Computed values

DFT-PBEsol predicts that NdCd [Pm-3m] has a volume of 28 Å3/atom.

MACE-MPA-0 (machine-learned potential) predicts that HfNbO4 [P-4m2] (-3% uniaxial deformation along [100]) has a volume of 11 Å3/atom.

Experiment gives BiTaO4 (Pnna) a volume of 13.72 Å³/atom (diffraction). PET-OMAD-S (machine-learned potential) predicts that BiTaO4 [Cmmm] has a volume of 14 Å3/atom.

PET-MAD-S 1.6 (machine-learned potential) predicts that TaNbP2 [P-6m2] has a volume of 16 Å3/atom.

SevenNet-l3i5 (machine-learned potential) gives NbW [R-3m] a volume of 17 Å3/atom.

PET-OMat-S (machine-learned potential) gives GeHf3O8 [P2/m] a volume of 12 Å3/atom.

PET-OMat-S (machine-learned potential) predicts that BC2N [Pmm2] (+4.5% uniaxial deformation along [010]) has a volume of 6 Å3/atom.

DFT-PBE gives RuPtGeSi [P21] a volume of 16 Å3/atom.

When LiNbO3 (R-3c) is measured, the volume is 10.29 Å³/atom (diffraction). rev-vdW-DF2 predicts that paraelectric LiNbO3 has a volume of 11 Å3/atom.

DFT-PBE predicts that GeSi2O6 [C222] ((001) in-plane biaxial strain of -0.5%) has a volume of 15 Å3/atom.

MACE-MPA-0 (machine-learned potential) gives NiPt3Si4 [I4mm] a volume of 14 Å3/atom.

DFT-PBEsol predicts that La2Hg [P63/mmc] has a volume of 30 Å3/atom.